Computed values

According to r2SCAN meta-GGA, beta-Li3PO4 has an atomic volume of 9.6 A^3/atom. When it is measured, the volume is 9.72 Å³/atom (diffraction).
According to r2SCAN meta-GGA, rhombohedral Ba4ScWReO12 [R3m] has an atomic volume of 14.1 A^3/atom.
According to r2SCAN+rVV10, tetragonal Cr3O4F2 [P42/mnm] has a magnetic moment per atom of 0.89 μ_B/atom.
According to r2SCAN meta-GGA, Ba(ClO4)Cl [Pmn21] has a mass density of 3.72 g/cm^3, an energy above the convex hull of competing phases of 46 meV atom⁻¹ and an atomization energy per atom of 3.52 eV atom⁻¹.
According to DFT (PBE), tetragonal ZnI3Br [I4122] has an atomic volume of 161.6 A^3/atom.
According to DFT (PBE), tetragonal Ta8PdSe [P4/nmm] has a mass density of 14.60 g/cm^3, an energy above the convex hull of competing phases of -7 meV atom⁻¹, an atomization energy per atom of 7.36 eV atom⁻¹ and a density of states at the Fermi energy of 0.90 per eV per atom.
At the DFT (PBE) level, HfO2 [Pca21] shows a formation energy of -3.43 eV atom⁻¹. Experiment gives HfO2 (phase not stated) a formation enthalpy of -271.5 kcal/mol (298 K).
At the r2SCAN+rVV10 level, RbAuSe2 [P4/mbm] shows a bulk modulus K of 27 GPa.
According to r2SCAN meta-GGA, hexagonal Zr5Ge4 [P63/mcm] has a formation energy of -0.89 eV atom⁻¹.
According to r2SCAN meta-GGA, YAlO3 [Imma] has a formation energy of -3.61 eV atom⁻¹. Experiment gives YAlO3 (perovskite, Pnma) a formation enthalpy of -1813.4 kJ/mol (298 K).
At the r2SCAN meta-GGA level, cubic LiMnPdSi [F-43m] shows a magnetic moment per atom of 1.03 μ_B/atom.
According to a fit to the RPA's screening (on r2SCAN's bands), hexagonal K2NaP [P63/mmc] has an inverse screening length of 1.05 Å⁻¹.
At the r2SCAN meta-GGA level, orthorhombic LaF3 [Pmmn] shows a mass density of 6.41 g/cm^3, an energy above the convex hull of competing phases of 95 meV atom⁻¹ and an atomization energy per atom of 6.06 eV atom⁻¹. As measured, LaF3 (P-3c1) has a density of 5.93 g/cm³ and a cohesive energy of 6.13 eV per atom (heats of formation).
At the PBEsol+DMFT at 600 K level, orthorhombic Sr3Fe2O5 [Immm] (double counting: following, kelvin: 600) shows a magnetic-ion contribution to the states at the poorer edge of that gap of 63 %.
According to r2SCAN+rVV10, hexagonal Fr3SnBr5 [P63/mcm] has a formation energy of -1.58 eV atom⁻¹.
According to r2SCAN+U, orthorhombic KMn3O6 [Cmcm] has a mass density of 3.52 g/cm^3 and an energy above the convex hull of competing phases of 3 meV atom⁻¹.